{"compound": "monoclinic In5GaAsP2Sb3", "space_group": "Pm, monoclinic", "system": "sheared by +5.4% between the [010] and [001] axes", "method": "DFT-PBE", "strain energy per atom [meV per atom]": 5.692, "shear stress [GPa]": 1.107}
{"compound": "SnSi3", "space_group": "Fmm2", "method": "GFN1-xTB (tight binding)", "atomic volume [A^3/atom]": 25.4}
{"compound": "hexagonal NiAg", "space_group": "P-6m2, hexagonal", "method": "DFT-PBE", "remark": "doubtful", "density of states within about 0.2 eV of the Fermi energy [states/eV per atom]": 1.047, "near-EF spin polarization [%]": -37.71, "max. atomic spin moment ms [Bohr magnetons]": 0.195}
{"compound": "cubic KLaTiNbO6", "space_group": "F-43m, cubic", "system": "uniaxially strained by +1.6% along [111]", "method": "DFT-PBE", "density of states within about 0.2 eV of the Fermi energy [states/eV per atom]": 0.201}
{"compound": "orthorhombic ordered Sn0.5Si0.5O2", "space_group": "Cmmm, orthorhombic", "system": "sheared by +2.25% between the [001] and [010] axes", "method": "MACE-MPA-0 (machine-learned potential)", "strain energy per atom [meV per atom]": 1.369, "shear stress [GPa]": 1.907}
{"compound": "orthorhombic Pb3ZrTi2O9", "space_group": "Pmm2, orthorhombic", "method": "PET-MAD-S 1.6 (machine-learned potential)", "atomic volume [A^3/atom]": 13.5}
{"compound": "orthorhombic MgAl2O4", "space_group": "Imma, orthorhombic", "method": "rigid-ion Morse (force field)", "remark": "without LO-TO splitting", "highest-frequency Γ mode without LO–TO splitting [cm-1]": 875, "experimental value": "MgAl2O4 (cubic spinel, Fd-3m): highest zone-centre phonon = 768 cm⁻¹ (single crystal, confocal Raman)"}
{"compound": "rhombohedral ScNbCS", "space_group": "R3m, rhombohedral", "system": "-2.4% uniaxial deformation along [0001], cell otherwise fixed", "method": "DFT-PBE", "calculated bandgap [eV]": 0.00}
{"compound": "hexagonal NiFe", "space_group": "P-6m2, hexagonal", "method": "DFT-PBEsol", "atomic volume [A^3/atom]": 10.8, "experimental value": "NiFe (P4/mmm): volume = 11.49 Å³/atom (diffraction)"}
{"compound": "trigonal GdMn2Sb2", "space_group": "P-3m1, trigonal", "method": "MACE-MPA-0 (machine-learned potential)", "K0 [GPa]": 48}
{"compound": "monoclinic In10GaGe", "space_group": "C2, monoclinic", "method": "DFT-PBE", "mean Ge-site bond distance (CN = 12) [Å]": 3.313}
{"compound": "tetragonal Ba2AlTaO6", "space_group": "P4/mmm, tetragonal", "system": "-1% (100) biaxial strain", "method": "PET-OMat-S (machine-learned potential)", "atomic volume [A^3/atom]": 13.1}
{"compound": "eta carbide (Fe2C)", "system": "antiferromagnetic order between adjacent (001) planes", "method": "MS2", "density of states within about 0.2 eV of the Fermi energy [states/eV per atom]": 0.396, "max. atomic spin moment ms [Bohr magnetons]": 1.695}
{"compound": "monoclinic ordered Ga0.5Al0.5Sb", "space_group": "Pm, monoclinic", "system": "uniaxially strained by -1.6% along [010]", "method": "DFT-PBEsol", "maximum distance from Ga to its first-shell neighbors [Å]": 2.656, "average lateral strain [%]": 0.399}
{"compound": "L12 MnPt3", "system": "antiferromagnetic order between adjacent (110) planes", "method": "DFT-PBEsol", "atomic volume [A^3/atom]": 14.5, "experimental value": "MnPt3 (Pm-3m): volume = 14.83 Å³/atom (diffraction)"}
{"compound": "trigonal ordered W0.5Mo0.5Se1.5Te0.5", "space_group": "P3m1, trigonal", "system": "-4.5% uniaxial deformation along [1-100], cell otherwise fixed", "method": "SevenNet-l3i5+D3(BJ) (machine-learned potential)", "strain energy per atom [meV per atom]": 17.11, "axial stress under uniaxial loading (tensile positive) [GPa]": -5.929}